Calculated properties

formula  space group  system  method  remark  computed Eg^dir [eV]  measured
chalcopyrite AgGaS2  -  (110) slab, film 7.9 angstroms in thickness  HSE06@PBE  -  2.875  bulk AgGaS2 (I-42d): band gap 2.7 eV (77 K, photoluminescence excitation)
MgSnN2  P-6m2  (11-20) surface, 3.7 Å film  DFT (LDA)  -  0.778  bulk MgSnN2 (alloy, Fm-3m): band gap 2.3 eV
Li2Zn2PAs  R3m  (11-20) surface, 8.3 Å film  hybrid DFT (HSE06)  -  1.941  -
BP  -  (110)-oriented film, slab thickness of about 10 Å  LAK  -  1.975  -
Cs2SnI6  Fm-3m  (111) surface, 6.7 Å film  PBEsol+D3  -  0.512  -
c-Si  -  (111) slab, 18.9 Å film with H-terminated surfaces  hybrid DFT (HSE06)  -  2.295  bulk Si (Fd-3m): smallest direct gap 3.4 eV (298 K, at Γ)
Se3TeW2  Pmn2_1  two-dimensional (2D) nanosheet, 1L  rev-vdW-DF2  -  1.447  -
Cd3SeTe2  Imm2  -  PBEsol+D3(BJ)  -  0.435  -
O2Si  I-4  (110) slab, film 12.5 angstroms in thickness  DFT (LDA)  -  3.638  bulk O2Si (P42/mnm): optical gap 8.75 eV (single crystal, 290 K, optical absorption threshold)
In2S3  R-3c  (0001) slab, film 5.8 angstroms in thickness  HSE06@PBE  -  2.372  bulk In2S3 (β, I41/amd): smallest direct gap 2.03 eV (300 K, optical)
HLiO  P4/nmm  two-dimensional (2D) nanosheet, 2-layer-thick film  GLLB-SC  -  8.778  -
AlIn2N4Sc  -  (010)-oriented film, slab thickness of about 8 Å, indexed in the ordered cell, N atoms nearest the surface replaced with P  DFT (PBEsol)  -  1.198  -
LiAgCl2  P4/mmm  (110) surface, 13.3 Å film  HSE06@PBE  -  4.532  -
BiS3Sb3Te3  Cm  two-dimensional (2D) nanosheet, 2-layer-thick film  HSE06@PBE  doubtful: the step to a band edge, which was taken from another method's bands, may not hold here  0.603  -
KS2Y  R-3m  (11-20) slab, film 4.1 angstroms in thickness  hybrid DFT (HSE06)  -  4.014  -
SiCO4  C2221  -  DFT (PBEsol)  -  6.438  -
AlGaP3Tl  Imm2  (010) slab, film 4.0 angstroms in thickness  vdW-DF-cx  -  1.343  -
zinc-blende GeSi  F-43m  -  r2SCAN+rVV10  -  2.054  -
InSbSeTe2  R3m  two-dimensional (2D) nanosheet, 2-layer-thick film  HSE06@PBE  -  0.878  -
AlAs2In  P3m1  (11-20) slab, film 8.3 angstroms in thickness  DFT (LDA)  -  1.509  -
Al4GaP3Sb2  R3m  (11-20) slab, film 8.1 angstroms in thickness  hybrid DFT (HSE06)  -  1.821  -
monoclinic AlGaO3  C2/m  (100) slab, film 17.7 angstroms in thickness  GLLB-SC  -  6.201  AlGaO3 (alloy, R-3c): band gap 6.45 eV (film, XPS energy-loss onset)
AlSb  F-43m  -  DFT (PBEsol)  -  1.501  smallest direct gap 2.22 eV (zincblende, 298 K, electroreflectance)
BN  P-6m2  sheet, 2 layers  optB88-vdW  -  4.420  BN (hexagonal (h-BN), P63/mmc): smallest direct gap 6.4 eV (film, 300 K, photocurrent spectroscopy)
HfO4Zr  Pmmn  (100) slab, film 7.1 angstroms in thickness  HSE06@PBE  -  5.492  -
Na2O3Te  Pma2  (100) slab, film 21.2 angstroms in thickness  PBE+D4  -  3.209  -
zinc-blende CuCl  F-43m  (110) surface, 11.2 Å film  DFT (PBEsol)  -  1.490  bulk CuCl (γ, F-43m): band gap 3.39 eV
NNaO2  Imm2  (110) slab, film 11.9 angstroms in thickness  DFT (PBE)  -  2.386  bulk NNaO2 (Imm2): optical gap 3.14 eV (293 K)
AlAs3Ga2In3P3  P31m  (10-10) slab, film 6.2 angstroms in thickness  DFT (PBEsol)  -  1.191  -
Sb2SeTe2  R-3m  two-dimensional (2D) nanosheet, 1L  HSEsol  -  1.154  bulk Sb2SeTe2 (alloy, R-3m): band gap 0.24 eV (300 K, infrared transmission)
O3Y2  R-3c  -  DFT (PBEsol)  -  4.499  O3Y2 (cubic, Ia-3): band gap 5.6 eV
Cs2Pt3S2Se2  Fmm2  -  DFT (r2SCAN)  -  1.779  -